Calculated properties

Formula, Symmetry, System, Functional, Remark, Result, lab value
orthoferrite YbFeO3, Pnma, -, B3LYP, -, lattice parameter along the a axis 5.591 angstrom; b 7.670 angstrom; unit-cell parameter c 5.273 angstrom, "a = 5.557, b = 7.57, c = 5.233 Å (diffraction, on the paper's own axes)"
Pb3Bi2S6, Cmcm, -, "HSE06, corrected for spin-orbit coupling", it relaxed far from the starting structure, formation enthalpy -0.3 eV atom⁻¹, -
alpha-NaFeO2-type KBiSe2, -, -, rVV10, -, lattice parameter along the a axis 4.329 angstrom; unit-cell parameter c 22.973 angstrom, "a = 4.264, c = 23.029 Å (298 K, synchrotron powder diffraction)"
BaMn2As2, I4/mmm, -, revPBE, -, lattice parameter along the a axis 4.153 angstrom; unit-cell parameter c 13.485 angstrom, "a = 4.163, c = 13.448 Å (ThCr2Si2-type tetragonal, powder X-ray diffraction)"
pyrite-type RuO2, -, -, r²SCAN, -, bulk modulus B 267 GPa, bulk modulus 399 GPa (cubic Pa-3)
rock-salt YbS, Fm-3m, -, OFR2, "the same as its TO mode, since it is a metal in this method", zone-centre longitudinal optic mode frequency 237 1/cm, zone-centre LO phonon 272 cm⁻¹ (300 K)
α-SnSe, Pnma, -, HSE, -, lattice parameter along the a axis 11.667 angstrom; b 4.140 angstrom; unit-cell parameter c 4.610 angstrom, "a = 11.518, b = 4.162, c = 4.444 Å (orthorhombic Pnma layered, 295 K, Pnma setting, X-ray diffraction, on the paper's own axes)"
YRh2, Fd-3m, -, r²SCAN, -, lattice parameter along the a axis 7.499 angstrom, a = 7.488 Å (C15 Cu2Mg type)
rock-salt SmS, -, 4f in valence, B3LYP, -, elastic stiffness c33 108 GPa; elastic stiffness c44 27.0 GPa; elastic stiffness c66 27.0 GPa, C44 25 GPa (cubic)
orthorhombic perovskite TbScO3, -, single point on the r2SCAN geometry, DD-RSH-CAM, 4f levels left out, theoretical E_gap 7.8 eV, "TbScO3 (Pnma): band gap 5.61 eV (film, ellipsometry)"
Ta4AlC3 MAX phase, -, -, HSE, -, formation enthalpy -0.6 eV atom⁻¹, -
NiCr2O4, Fd-3m, -, DFT-LDA, -, formation enthalpy -1.8 eV atom⁻¹, "formation enthalpy -2.0369 eV/atom (cubic, 298 K)"